| formula | space group | system | lab value | theory | result |
|---|---|---|---|---|---|
| Heusler SnHfNi2 | - | - | volume = 15.19 Å³/atom (diffraction) | r2SCAN0 | volume 14.9 Å³/atom |
| rock-salt CsF | Fm-3m | on the r2SCAN structure | - | QSGW | calculated least direct gap 11.65 eV |